At the PET-OMAD-S (machine-learned potential) level, C1 Mo4 N3 Zr8 (space group P-3m1, No. 164) (remark: without LO-TO splitting) shows a top zone-centre optical mode of 549 cm-1. According to SevenNet-0 (machine-learned potential), Sr3MgHF7 (space group Amm2) (remark: without LO-TO splitting) has a top zone-centre optical mode of 1098 cm-1. At the MACE-MPA-0+D3(BJ) (machine-learned potential) level, HfZrSn2O8 (space group Cmm2) (remark: without LO-TO splitting) shows a top zone-centre optical mode of 752 cm-1. According to PBE+D4, As4 In5 P1 (space group R3m, No. 160) (remark: without LO-TO splitting) has a top zone-centre optical mode of 310 cm-1. At the GGA-PBEsol level, Mg1 N2 Si1 (space group P3m1, No. 156) (using the MgGeN2 cell parameters) (remark: without LO-TO splitting) shows a top zone-centre optical mode of 972 cm-1. Measurements on unstrained Mg1 N2 Si1 (wurtzite-derived orthorhombic, Pna21) find a highest zone-centre phonon of 1026 cm⁻¹ (powder, Raman). At the MACE-MPA-0 (machine-learned potential) level, a sheet of InGaSe2 (+1.5% biaxial strain in its plane) (remark: without LO-TO splitting) shows a top zone-centre optical mode of 243 cm-1. According to PET-OMat-S (machine-learned potential), Mn1 Ni2 (space group P-3m1, No. 164) (remark: without LO-TO splitting) has a top zone-centre optical mode of 284 cm-1. At the GGA-PBE level, γ-CuBr (under biaxial strain of +1% in the (111) plane) (remark: without LO-TO splitting) shows a top zone-centre optical mode of 116 cm-1. Experimentally, unstrained CuBr (F-43m) has a highest zone-centre phonon of 138 cm⁻¹ (single crystal, 80 K, Raman). According to r2SCAN meta-GGA, As2 Ga1 In3 P2 (space group Pmm2, No. 25) (remark: without LO-TO splitting) has a top zone-centre optical mode of 332 cm-1. According to WC, Ag2 S1 (space group Pn-3m, No. 224) (remark: without LO-TO splitting) has a top zone-centre optical mode of 381 cm-1. According to MACE-MPA-0 (machine-learned potential), KBiHf2O6 (space group Pmm2) (remark: without LO-TO splitting) has a top zone-centre optical mode of 733 cm-1. According to MACE-MPA-0 (machine-learned potential), La2RuAlO6 (space group Fm-3m) (remark: without LO-TO splitting) has a top zone-centre optical mode of 712 cm-1. According to r2SCAN meta-GGA, Ag4 Br3 Cl1 (space group Pm-3m, No. 221) (remark: without LO-TO splitting) has a top zone-centre optical mode of 142 cm-1. At the PET-OMat-S+D3(BJ) (machine-learned potential) level, C2 Si1 Ti1 (space group R3m, No. 160) (under biaxial strain of -0.75% in the (0001) plane) (remark: without LO-TO splitting) shows a top zone-centre optical mode of 764 cm-1. At the PET-MAD-S 1.6 (machine-learned potential) level, N2 Nb1 Ta1 (space group Imm2, No. 44) (remark: without LO-TO splitting) shows a top zone-centre optical mode of 624 cm-1. According to GGA-PBEsol, C2 Ga1 Mg1 Sc1 (space group P-4m2, No. 115) (remark: without LO-TO splitting) has a top zone-centre optical mode of 532 cm-1. According to GGA-PBEsol, Mg1 Se2 Zn1 (space group P3m1, No. 156) (under biaxial strain of -1.6% in the (0001) plane) (remark: without LO-TO splitting) has a top zone-centre optical mode of 297 cm-1. According to SevenNet-0 (machine-learned potential), Ba2 O6 Sn1 Zr1 (space group P4/mmm, No. 123) (remark: without LO-TO splitting) has a top zone-centre optical mode of 669 cm-1. According to GGA-PBEsol, As1 B1 O4 (space group I-4, No. 82) (using the BPO4 cell parameters) (remark: without LO-TO splitting) has a top zone-centre optical mode of 950 cm-1. At the RPBE level, HfSi (space group Cmmm) (remark: without LO-TO splitting) shows a top zone-centre optical mode of 304 cm-1. At the DFT-LDA level, CuAu-ordered Ga2SbAs (space group P-4m2) (remark: without LO-TO splitting) shows a top zone-centre optical mode of 244 cm-1. According to MEAM (force field), Fe1 Mn1 Ni6 (space group Fm-3m, No. 225) (remark: without LO-TO splitting) has a top zone-centre optical mode of 312 cm-1. According to PET-OMat-S (machine-learned potential), Pd4In (space group P-6m2) (remark: without LO-TO splitting) has a top zone-centre optical mode of 201 cm-1. At the PET-OMat-S (machine-learned potential) level, Ga3 P2 Sb1 (space group P3m1, No. 156) (using the In3P2Sb cell parameters) (remark: without LO-TO splitting) shows a top zone-centre optical mode of 266 cm-1. Experiment gives Ga3 P2 Sb1 (alloy, F-43m) a highest zone-centre phonon of 335 cm⁻¹ (film, Raman scattering).